Computed values

We ran r2SCAN+rVV10 on CsAuSe in Cmcm and found that its cell volume per atom is 34.8 Å³ per atom. In the lab, it shows a volume of 35.34 Å³/atom (diffraction).
When Tl₂TeSe₂ in Imm2 is calculated with r2SCAN+rVV10, the cell volume per atom is 29.8 Å³ per atom.
We ran r2SCAN+rVV10 on TlCa₂BiS₄ in Cmmm and found that its cell volume per atom is 24.8 Å³ per atom.
When Ca₅Pd₆Ge₆ in Im3̄m is calculated with DFT-r2SCAN, the cell volume per atom is 19.9 Å³ per atom. When it is measured, the volume is 19.88 Å³/atom (293 K, diffraction).
When CdTh(PO4)2 in Pc is calculated with DFT-r2SCAN, the cell volume per atom is 12.0 Å³ per atom.
We ran r2SCAN+rVV10 on SbPSe₃ in R3m and found that its cell volume per atom is 23.9 Å³ per atom.
When Ac₃Ga in Cmcm is calculated with DFT-PBE, the cell volume per atom is 38.3 Å³ per atom.
We ran DFT-r2SCAN on Ta₅NiH₄ in P4̄m2 and found that its cell volume per atom is 11.1 Å³ per atom.
When PbLaO₂Br in Cmcm is calculated with DFT-r2SCAN, the cell volume per atom is 21.5 Å³ per atom.
We ran DFT-r2SCAN on BePO2N in Cc and found that its cell volume per atom is 10.2 Å³ per atom.
When BaGe₆ in Cmcm is calculated with DFT-r2SCAN, the cell volume per atom is 23.1 Å³ per atom. When it is measured, the volume is 22.73 Å³/atom (293 K, diffraction).
When ScHCl in R3̄m is calculated with r2SCAN+rVV10, the cell volume per atom is 15.3 Å³ per atom.